First-principles data

Calculations on Ca₂Rh₂Sb(010) in C2/c, No. 15 (t_film = 11.3 Å) with PBEsol yield a vacuum work function of 3.48 eV.

Calculations on ZrW₆B₇ in C2/c, No. 15 (two solute atoms far from each other) with BEEF-vdW (remark: doubtful: it includes the strain energy of another functional's geometry) yield an energy change ΔE on forming the pair from isolated defects of 0.032 eV.

With PET-OMAD-S (machine-learned potential), we obtain for a neutral S vacancy (site 2 of 3) in a sheet of Pt4S3Se5 (36-atom cell, from the pure elements) a defect formation energy of 2.05 eV.

In experiments on undoped HfTe5 (Cmcm), the band gap is 0.03 eV (single crystal, 185 K, ARPES). Calculations on the W_Hf defect in hafnium pentatelluride (HfTe₅) in Cmcm, No. 63 (1 out of 6) with CAM-B3LYP (remark: doubtful) yield a calculated largest energy gap near the Fermi level of 1.684 eV, a calculated HOMO-LUMO energy gap ΔEHL of 1.684 eV and a cell spin magnetic moment of 2 μB.